Computed values

Sn$_{2}$InZr (No. 123) by mBEEF (remark: doubtful: it includes the strain energy of another functional's geometry) → enthalpy of formation -0.29 eV atom⁻¹
ReSTe (No. 2) by revTPSS (remark: doubtful: it includes the strain energy of another functional's geometry) → enthalpy of formation -0.32 eV atom⁻¹
CuBa$_{2}$O$_{3}$ (No. 71) by MACE-MPA-0 (machine-learned potential) → enthalpy of formation -2.07 eV atom⁻¹
Nb$_{2}$Ta$_{2}$Se$_{3}$S$_{3}$ (No. 6) by DFT-LDA (remark: doubtful: it includes the strain energy of another functional's geometry) → enthalpy of formation -1.05 eV atom⁻¹
RuTi$_{2}$Si$_{2}$ (No. 127) by PET-MAD-S 1.6 (machine-learned potential) → enthalpy of formation -0.84 eV atom⁻¹
Ni$_{4}$Co$_{4}$Pt$_{5}$Fe$_{3}$Pd$_{4}$ (No. 107) by PET-OMat-S (machine-learned potential) → enthalpy of formation -0.07 eV atom⁻¹
ZnCd$_{2}$SeTe$_{2}$ (No. 119) by GGA-PBEsol → enthalpy of formation -0.43 eV atom⁻¹
calcium metagermanate perovskite (No. 62) by vdW-DF (remark: doubtful: it includes the strain energy of another functional's geometry) → enthalpy of formation -2.23 eV atom⁻¹ [observed: CaGeO3 (P-1): formation enthalpy -1280 kJ/mol (298 K, thermochemical tables)]